First-principles data

- trigonal F6NaPbV (P-31c, #163): r²SCAN+U ΔEf -3.0 eV atom⁻¹
- monoclinic CuSrTe3V (P21/m, #11): r²SCAN+rVV10 ΔEf -0.9 eV atom⁻¹
- RbKPtP2 (Cmcm): r²SCAN+rVV10 ΔEf -0.6 eV atom⁻¹
- BiCrO3 (R-3c): r²SCAN+U ΔEf -1.8 eV atom⁻¹
- orthorhombic La2SiSn (Amm2, #38): DFT (r2SCAN) ΔEf -0.8 eV atom⁻¹
- rhombohedral Ba2Mg2Zn15 (R-3m, #166): DFT (r2SCAN) ΔEf -0.2 eV atom⁻¹
- orthorhombic Al5Fe6Mo (Cmmm, #65): DFT (r2SCAN) ΔEf -0.1 eV atom⁻¹
- Na2Cr2USe6 (C2/m): DFT (r2SCAN) ΔEf -1.2 eV atom⁻¹
- TaAlB (Cmcm): DFT (r2SCAN) ΔEf -0.6 eV atom⁻¹
- Sr2CaMg (I4/mmm): DFT (r2SCAN) ΔEf 0.0 eV atom⁻¹
- orthorhombic Ba4Pd3Zn (Pmm2, #25): DFT (r2SCAN) ΔEf -0.5 eV atom⁻¹
- tetragonal Cs2F6HgPd (I4/mmm, #139): DFT (r2SCAN) ΔEf -2.2 eV atom⁻¹
- monoclinic Br5Pa (P21/c, #14): r²SCAN+rVV10 ΔEf -1.6 eV atom⁻¹ [lab value: formation enthalpy = -864.9 kJ/mol (298 K, solution calorimetry)]
- cubic ErTl (Pm-3m, #221): DFT (r2SCAN) ΔEf -0.4 eV atom⁻¹
- cubic Br13Cu4Rb3Tm2 (Pn-3, #201): r²SCAN+rVV10 ΔEf -1.5 eV atom⁻¹
- Dy2Ni2In (Cmmm): DFT (r2SCAN) ΔEf -0.6 eV atom⁻¹
- orthorhombic AlAuCaSr (Amm2, #38): DFT (r2SCAN) ΔEf -0.5 eV atom⁻¹
- hexagonal Cu2GaMg3Y3 (P-62m, #189): DFT (r2SCAN) ΔEf -0.3 eV atom⁻¹
- trigonal AlBa2F11Mn2 (P32, #145): r²SCAN+U ΔEf -3.7 eV atom⁻¹
- FeNi9Sn2 (P4/mmm): DFT (r2SCAN) ΔEf -0.1 eV atom⁻¹
- rhombohedral S8TiTl3U3 (R-3m, #166): r²SCAN+rVV10 ΔEf -1.4 eV atom⁻¹
- orthorhombic CuLiPaTe3 (Cmcm, #63): r²SCAN+rVV10 ΔEf -0.8 eV atom⁻¹
- BaHg2(BO3)2 (P-1): DFT (r2SCAN) ΔEf -1.9 eV atom⁻¹
- triclinic CuNi7Pt2 (P-1, #2): DFT (r2SCAN) ΔEf 0.0 eV atom⁻¹